C10H20CaN2O8S2 (P-1): theory against experiment

Volume: calculated: r2SCAN+rVV10 9.01 Å³/atom | expt.: 9.52 Å³/atom (293 K, diffraction)